DFT results

Within PBEsol+SOC, Ni2CoGe [P4/mmm] is found to have a near-Fermi-level density of states (DOS, window half-width ≈ 0.2 eV) of 0.932 states/eV per atom, a largest local spin magnetic moment μ_spin of 0.626 μ_B and a max. abs. orbital moment on a single atom of 0.049 μ_B.
InAl4BAs6 [P3m1] was studied in GFN1-xTB (tight binding), where its volume equals 21.0 Å³/atom.
Within AM05, Ni4PdTi [F-43m] (+2.4% [001] uniaxial strain) is found to have a near-Fermi-level density of states (DOS, window half-width ≈ 0.2 eV) of 1.081 states/eV per atom.
NbAg7 [Fm-3m] was studied in PET-OMat-S (machine-learned potential), where its compression modulus equals 95 GPa.
Within HSE06, Ti2ZrPd4Ge2Si2 [Immm] is found to have a calculated band gap of 0.00 eV.
SnAu [Pm-3m] was studied in HSE12, where its volume equals 21.7 Å³/atom. In experiments on SnAu (P63/mmc), the volume is 22.35 Å³/atom (diffraction).
Within r2SCAN, ordered Cd0.5Hg0.25Zn0.25Se [Pm] is found to have a volume of 27.4 Å³/atom.
InGaBi2 [C2/m] (+0.8% biaxial strain in the (001) plane) was studied in PBEsol, where its near-Fermi-level density of states (DOS, window half-width ≈ 0.2 eV) equals 0.482 states/eV per atom, its energy difference ΔE with respect to the unstrained lattice equals 0.765 meV per atom and its mean in-plane stress (negative in compression) equals 0.530 GPa.
Y8Au [P-62m] was studied in SevenNet-l3i5 (machine-learned potential), where its polycrystalline shear modulus in the Voigt-Reuss-Hill approximation equals 12.70 GPa, its E_Hill equals 34.75 GPa, its single-crystal elastic constant C11 equals 61.34 GPa, its single-crystal elastic constant C12 equals 37.72 GPa, its single-crystal elastic constant C13 equals 34.04 GPa and its single-crystal elastic constant C33 equals 61.81 GPa.
IrAg2SrF8 [P2/m] was studied in r2SCAN, where its near-Fermi-level density of states (DOS, window half-width ≈ 0.4 eV) equals 0.397 states/eV per atom, its spin polarisation in the vicinity of the Fermi level equals -47.31 % and its largest local spin magnetic moment μ_spin equals 0.540 μ_B.
Within HSE06+D3, C6Br4O6Ru2 [C2/m] (+2.4% shear strain between [100] and [010]) (remark: doubtful) is found to have a CBM effective mass of 3.38 m_e.
Within PET-OMat-S (machine-learned potential), ordered InGaSn0.5Ge0.5Te3 [Amm2] is found to have a formation enthalpy of -0.22 eV per atom.
Within PBEsol, PdNb2Ta8 [C2/m] is found to have a volume of 17.3 Å³/atom.
TeAsI [P21/m] (+2.4% biaxial strain in the (100) plane) was studied in GLLB-SC, where its harmonic mean of the directional hole effective masses equals 0.915 m_e.
CoIrTi4 [P4/mmm] ([100]–[001] shear strain: +1.2%) was studied in SevenNet-0 (machine-learned potential), where its energy difference ΔE with respect to the unstrained lattice equals 0.316 meV per atom and its shear stress σs equals 0.565 GPa.
Within LDA, Sn2Ag2Au [Pmma] is found to have a volume of 20.5 Å³/atom.
Within r²SCAN+SOC, MgRb2Br2Cl2 [I4/mmm] (in the Cs2MgBr2Cl2 lattice) is found to have a calculated band gap of 4.73 eV.
Within r²SCAN+SOC, In2Hg2MgSr [P-3m1] is found to have a volume of 25.9 Å³/atom.
ZnMg2Se2Te [Cmc2_1] was studied in PET-MAD-S 1.6 (machine-learned potential), where its polycrystalline shear modulus in the Voigt-Reuss-Hill approximation equals 18.99 GPa, its E_Hill equals 50.28 GPa, its isotropic Poisson ratio (VRH) equals 0.324, its longitudinal sound speed in the polycrystalline material equals 4.240 km s⁻¹, its isotropic aggregate VS equals 2.163 km s⁻¹ and its Debye temperature derived from elastic moduli equals 239.8 K.
wolframite-type TaScO4 (+2.4% [010] uniaxial strain, lateral dimensions fixed) was studied in HSE06, where its calculated band gap equals 5.73 eV.
GaIn2S [Cmcm] (-1% equibiaxial strain in (010)) was studied in SCAN+rVV10, where its near-Fermi-level density of states (DOS, window half-width ≈ 0.2 eV) equals 0.346 states/eV per atom.
WNb2O6 [C222] was studied in HSE06, where its near-Fermi-level density of states (DOS, window half-width ≈ 0.2 eV) equals 0.433 states/eV per atom.
Co7Nb6 [R-3m] (in the Nb6Pd7 lattice) was studied in MS1, where its total magnetic moment per atom equals 0.89 μB/atom.
Within DSH, Sn2FeLiO6 [R3] (all spins aligned parallel) is found to have a calculated band gap of 4.58 eV.
Within r2SCAN, Ni2TaZrSi4 [P4mm] is found to have a total magnetic moment per atom of 0.16 μB/atom.
Within r2SCAN, ordered SrHf0.5Ti0.5O3 [I4/m] ([001]–[110] shear strain: +3%) is found to have a CBM effective mass of 0.80 m_e.
CrAg2S2F [P-3m1] (uudd state) was studied in r2SCAN, where its total magnetic moment per atom equals 0.00 μB/atom.
Within PBEsol, CoPt2 [Immm] (spins up-up-down-down) is found to have a total magnetic moment per atom of 0.00 μB/atom.
Ga2Se3 [P6_1] was studied in r2SCAN, where its CBM effective mass equals 0.18 m_e.
Within HSE06, ordered Cd0.25Zn0.75Te [I-42m] is found to have a volume of 30.5 Å³/atom.
Within CAM-B3LYP, PoBiBr [P3m1] is found to have a calculated direct gap Eg,dir of 3.270 eV.
Within LDA, Ag3GeS4 [Pmn21] (remark: doubtful: it includes the strain energy of another functional's geometry) is found to have a formation enthalpy of -0.20 eV per atom.